## LiFeSe2 (space group P-42m)
r²SCAN+rVV10 results
volume per atom: 24.7 A^3/atom

## ordered CuSe0.2S0.8 (space group C2/m)
r²SCAN+rVV10 results
volume per atom: 17.1 A^3/atom

## Nb10V14GaSn7H2 (space group Pmmm)
r²SCAN results
volume per atom: 16.2 A^3/atom

## Ba2WS5 (space group P2_12_12_1)
r²SCAN results
volume per atom: 26.3 A^3/atom

## InGeTe (space group R-3m)
r²SCAN+rVV10 results
volume per atom: 31.1 A^3/atom

## mercuric sulfide (space group C2/c)
r²SCAN+rVV10 results
volume per atom: 24.3 A^3/atom
experiment: HgS (F-43m): volume = 25.05 Å³/atom (diffraction)

## Ta2Zn4N (space group P312)
r²SCAN results
volume per atom: 13.6 A^3/atom

## Mn7Os2Ir2Ga (space group I-4m2)
SCAN results
volume per atom: 13.3 A^3/atom